Calculated properties

TiFeN (titanium iron nitride) (P4/nmm) by DFT-PBEsol -> incompressibility 212 GPa
Ta2Se5 (tantalum selenide) (Pmmn) by HSE06+D3(BJ) -> calculated lowest direct band-gap energy E_dir 1.505 eV
intermetallic Nb11Mo (Cmmm) by DFT (r2SCAN) -> a-axis length 4.642 Å, b-axis lattice constant 13.99 Å, lattice parameter c 6.571 Å, crystallographic density D_x 8.698 g cm⁻³, average nearest-neighbor distance 2.824 Å
Y6IrO12 (yttrium iridium oxide) (R-3), uniaxially strained by +4.5% along [0001], zero transverse strain by DFT (r2SCAN) -> largest single-site spin moment (m_max) 1.682 μB, E_strain 18.46 meV/atom, stress along the uniaxial loading direction (positive for tension) 9.292 GPa
LaAu4In3 (P4/mmm) by DFT-PBEsol -> ΔH_f -0.33 eV per atom
intermetallic Fe2PtNi3 (R-3m) by MACE-MPA-0 (machine-learned potential) -> shear modulus (VRH average) 73.09 GPa, aggregate Young's modulus Y (VRH) 195.0 GPa, elastic modulus C11 298.0 GPa, elastic modulus C12 149.5 GPa, elastic modulus C13 123.3 GPa, elastic modulus C33 373.7 GPa
CoCuP (cobalt copper phosphide) (F-43m) by DFT (LDA) -> density of states within about 0.2 eV of the Fermi energy 0.760 states/eV per atom, average Fermi velocity 4.706 10⁵ m/s
1T-VTe2, biaxial ε_∥ = +1.5%, (0001) plane by DFT (LDA) -> calculated bandgap 0.00 eV
AuS2TaO7 (Cmcm), in the AgS2TaO7 lattice by rev-vdW-DF2 -> E_onset (α = 10 μm⁻¹) 3.416 eV, R(589 nm) 16.31 %, refractive index n (λ = 589 nm) 2.354, optical extinction coefficient at a wavelength of 589 nm 0.039, refractive index n (λ = 193 nm) 1.745, optical extinction coefficient at a wavelength of 193 nm 1.060
intermetallic SrCu4Sn2 (I4/mcm) by PET-OMat-S (machine-learned potential) -> ΔH_f -0.23 eV per atom
HgCdSeTe (R3m) by r²SCAN+rVV10 -> mean atomic volume 31.7 Å³ per atom
IrNi5 (P-62m), -0.75% biaxial strain in the (0001) plane by hybrid DFT (HSE06) -> density of states within about 0.2 eV of the Fermi energy 0.324 states/eV per atom, spin polarization ratio near the Fermi energy -35.31 %, largest single-site spin moment (m_max) 0.984 μB
intermetallic RuPt (P4/mmm), +3.38% shear, axes [001] and [100] by DFT (LDA) -> density of states within about 0.2 eV of the Fermi energy 1.306 states/eV per atom, average Fermi velocity 4.931 10⁵ m/s, E_strain 11.32 meV/atom, shear stress component 7.577 GPa
Al2B6N5P3 (P3m1) by DFT-PBEsol -> lowest zone-centre optic mode frequency (negative when imaginary) 87.69 1/cm, R(589 nm) 23.42 %, refractive index n (λ = 589 nm) 2.875, optical extinction coefficient at a wavelength of 589 nm 0.046, refractive index n (λ = 193 nm) 3.041, optical extinction coefficient at a wavelength of 193 nm 1.524
C22H24S2 (P-1), external pressure of 1.5 GPa by rVV10 -> mean atomic volume 8.3 Å³ per atom [observed: C22H24S2 (P-1) at ambient pressure: volume 9.79 Å³/atom (300 K, diffraction)]
MoSe2 (molybdenum selenide) (P-6m2), external pressure of 2 GPa by AK13 -> E_onset (α = 10 μm⁻¹) 1.639 eV, R(589 nm) 43.36 %, refractive index n (λ = 589 nm) 4.722, optical extinction coefficient at a wavelength of 589 nm 0.781, refractive index n (λ = 193 nm) 1.109, optical extinction coefficient at a wavelength of 193 nm 1.974 [observed: MoSe2 (2H, P63/mmc) at ambient pressure: refractive index 4.83 (at 750 nm, Kramers-Kronig reflectivity)]